{"formula": "H5 Ir1 Sr2", "sg": "I4mm, no. 107", "xc": "evGW@r2SCAN", "computed smallest direct gap [eV]": 1.811}
{"formula": "Zr4S7Te", "sg": "R3m", "xc": "HSE06", "computed smallest direct gap [eV]": 0.760, "hole mass (harmonic mean over directions) [m_e]": 0.644, "shear modulus (Hill average) [GPa]": 27.75, "Young's modulus (Hill average) [GPa]": 68.25, "elastic constant C11 [GPa]": 77.48, "elastic constant C12 [GPa]": 22.01}
{"formula": "In2 N6 Sc3 Y1", "sg": "P3m1, no. 156", "case": "+4.5% equibiaxial strain in (101̄0)", "xc": "HISS", "computed smallest direct gap [eV]": 2.417, "energy relative to the unstrained cell [meV/atom]": 61.78, "mean in-plane stress, positive in tension [GPa]": 16.61}
{"formula": "MgSnN₂ (magnesium tin nitride)", "sg": "Cm, no. 8", "xc": "vdW-DF2", "computed smallest direct gap [eV]": 0.338, "measured": "MgSnN2 (alloy, Fm-3m): band gap = 2.3 eV"}